DFT results

| compound | symmetry | case | theory | theoretical max. energy gap near EF [eV] | theoretical gap between the highest occupied and lowest unoccupied levels [eV] | observed |
|---|---|---|---|---|---|---|
| YTlSSe | P63mc | Te substituting for Se, 1 in 8 | HSE | 1.930 | 1.930 | - |
| zinc-blende magnesium telluride | - | - | BLYP | 2.663 | 2.663 | band gap = 3.6 eV |
| Al2S2Se | I41md | neutral S-on-Se antisite, 40-atom cell | r²SCAN | 3.385 | 3.385 | - |
| Cd2Hg2S3Se | Pm | I substituting for Se, 1 in 4 | HSE | 0.898 | 0.000 | - |